Computed values

## lanthanum oxide (La2O3) (R-3), Sr incorporated on the La sublattice (site 2 of 3), 1 in every 12 substituted
HSE12s results
calculated widest gap near the Fermi level: 4.749 eV
calculated gap between filled and empty levels: 0.000 eV
net spin moment of the cell: 1 μB
largest spin moment on one atom: 0.162 μB
expt.: undoped La2O3 (P-3m1): band gap = 5.5 eV (optical edge)

## Ca1 Ga4 Ni1 (Pmma), (001) slab, slab thickness = 13.6 Å
HSE06 results
calculated band gap: 0.00 eV

## titanium orthosilicate (TiSiO4) (P-421m), (100) slab, slab thickness = 10.9 Å
optB86b-vdW+U results
calculated band gap: 2.33 eV

## Mg6 S1 Se5 (C2/m), (010) slab, slab thickness = 5.7 Å
PBEsol results
electron affinity: 4.41 eV

## Ga2 In2 S3 Se1, 2D slab
PBEsol results
remark: doubtful
ionization energy: 6.31 eV

## As1 Fe2 Ni10 P1 (I4/mmm)
mBEEF results
remark: doubtful: it includes the strain energy of another functional's geometry
energy of mixing from FeNi5P and FeNi5As in the P4/mmm structure: 4.403 meV/atom

## Mg1 Sc3 Se8 Y3 (R-3m)
HISS results
density of states within about 0.4 eV of the Fermi level: 0.237 states/eV per atom

## C2 Ta1 Zr1 (R-3m), vanadium incorporated on the Zr sublattice, 1 in every 8 substituted
BEEF-vdW results
remark: doubtful: it includes the strain energy of another functional's geometry
substitution energy: 1.73 eV